Calculated properties

1. Na2AgAl3O6 (sodium silver aluminum oxide) (space group C2/m), ordered, space group C2/m, 56% unlike pairs: AM05 (remark: doubtful: it includes the strain energy of another functional's geometry) total energy with respect to the C2/m configuration with 67% unlike-atom pairs -3.897 meV atom⁻¹
2. NiSi2 (nickel silicide) (space group Fm-3m), (110) plane strained biaxially by -2.4%: GFN1-xTB (tight binding) strain energy Es 3.944 meV atom⁻¹, direction-averaged in-plane stress σip (positive for tension) -1.462 GPa
3. Ni2InSb (nickel indium antimonide) (space group P2_1), at p = 4 GPa: LDA density of states N(E) averaged over approximately EF ± 0.2 eV 0.462 states/eV per atom
4. TaHfC (space group P3m1): MACE-MPA-0 (machine-learned potential) wavenumber of the lowest-lying optical phonon at the Brillouin zone centre (negative if imaginary) 104.5 cm^-1
5. InVO3 (indium vanadium oxide) (space group R32): HSEsol maximum local spin moment 1.565 μB
6. Cs2CrV4O13 (space group Cm): r2SCAN maximum local spin moment 1.860 μB
7. W4Ni3 intermetallic (space group Fmm2): PET-OMat-S (machine-learned potential) incompressibility 242 GPa
8. TiIr4Al intermetallic (space group F-43m): MACE-MPA-0 (machine-learned potential) wavenumber of the lowest-lying optical phonon at the Brillouin zone centre (negative if imaginary) -97.80 cm^-1
9. Y2Au2MgSn intermetallic (space group P3m1): r2SCAN density of states N(E) averaged over approximately EF ± 0.2 eV 0.645 states/eV per atom
10. Ga3P2N, sheet: HSE03 electron affinity χ 3.15 eV
11. Sn3Se2Te (space group P-3m1), (0001) plane strained biaxially by +0.75%: PBEsol strain perpendicular to the (0001) plane -0.838 %
12. PbSi7C8 (space group P3m1): GLLB-SC average electron effective mass 0.46 m0
13. ordered Ta0.75Nb0.25C (space group C2/m), uniaxial [010] strain of +1.6%, laterally clamped: PET-OMat-S (machine-learned potential) strain energy Es 4.684 meV atom⁻¹, tension-positive uniaxial stress 8.052 GPa
14. K3DyV2O8 (potassium dysprosium vanadium oxide) (space group P-3m1): PBE+U average volume per atom 17.2 A^3/atom; vs expt.: volume = 16.38 Å³/atom (293 K, diffraction)
15. ZrSiC2 (space group R3m): LDA calculated minimum vertical band gap 0.954 eV
16. FeCsGeO4 (space group P6_3): PBE+U formation energy from the elements -2.01 eV atom⁻¹
17. WRhCo2 intermetallic (space group P4/mmm): PBEsol net spin moment 0.12 μ_B/atom
18. Mn3NiN (space group P4/mmm): rev-vdW-DF2 density of states N(E) averaged over approximately EF ± 0.2 eV 0.903 states/eV per atom, spin polarization near the Fermi level 52.80 %, maximum local spin moment 3.189 μB
19. Mo3WSe5Te3 (space group P3m1): rVV10 formation energy from the elements -0.37 eV atom⁻¹
20. Ni4AuCuSn2 (space group R-3m), +1.5% biaxial strain in the (0001) plane: PET-OMat-S (machine-learned potential) average volume per atom 14.3 A^3/atom
21. rocksalt PbS: r2SCAN Poisson's ratio νH in the Hill approximation 0.265, longitudinal sound velocity vl (polycrystalline) 3.683 km s⁻¹, polycrystalline transverse sound velocity 2.082 km s⁻¹, Debye temperature (elastic) 230.7 K; vs expt.: Poisson's ratio = 0.28 (galena, isotropic mean value for mineral), longitudinal speed of sound = 3.65 km/s (from the elastic moduli and density), transverse speed of sound = 1900 m/s (300 K, ultrasonic pulse-echo), Debye temperature = 227 K (cubic, single crystal)
22. Sc2LuAlO6 (space group P-6m2), -1.5% uniaxial strain along [0001]: r2SCAN calculated minimum vertical band gap 4.203 eV
23. InN (indium nitride), (10-10) plane strained biaxially by -1.5%: PET-MAD-S 1.6+D3(BJ) (machine-learned potential) (remark: without LO-TO splitting) highest optical phonon frequency at Γ 589 cm^-1; vs expt.: InN (F-43m): highest zone-centre phonon = 457 cm⁻¹ (film, Raman scattering)
24. Td-WSe2: LDA (remark: doubtful: it includes the strain energy of another functional's geometry) formation energy from the elements -0.49 eV atom⁻¹; vs expt.: WSe2 (P63/mmc): formation enthalpy = -190 kJ/mol (at 298 K)
25. Ga2AlSb3 (space group P3m1): B3LYP calculated minimum vertical band gap 1.306 eV
26. Na3NbO8 (sodium niobium oxide) (space group I-42m), (001) plane strained biaxially by -2%: HSE06@PBE (remark: doubtful: the step to a band edge, which was taken from another method's bands, may not hold here) calculated Eg 5.12 eV
27. W2Pb6O10Br3Cl (space group Amm2), -1% strain applied along the [001] axis: PBE average volume per atom 20.0 A^3/atom
28. Al2InPAs2 (space group I-4m2), at p = 0.5 GPa: r2SCAN a 4.053 Å, unit cell dimension c 17.22 Å, ρ 4.104 g/cm^3, average distance from each atom to its closest neighbor 2.454 Å, minimum first-shell distance around As 2.448 Å, largest As–ligand distance in the first coordination shell 2.599 Å
29. YGa2 intermetallic (space group P6/mmm), -1.5% strain applied along the [0001] axis: PBEsol calculated Eg 0.00 eV; vs expt.: unstrained YGa2 (C32, P6/mmm): band gap = 0 eV (a metal, no gap)
30. delafossite TaCuN2 (space group R-3m), (10-10) plane strained biaxially by -1.6%: r2SCAN calculated minimum vertical band gap 1.008 eV
31. lithium niobate-type FeTiO3: revTPSS net spin moment 0.80 μ_B/atom
32. W2MoN3 (tungsten molybdenum nitride) (space group R3), (0001) plane strained biaxially by -0.8%: PBEsol strain perpendicular to the (0001) plane 0.615 %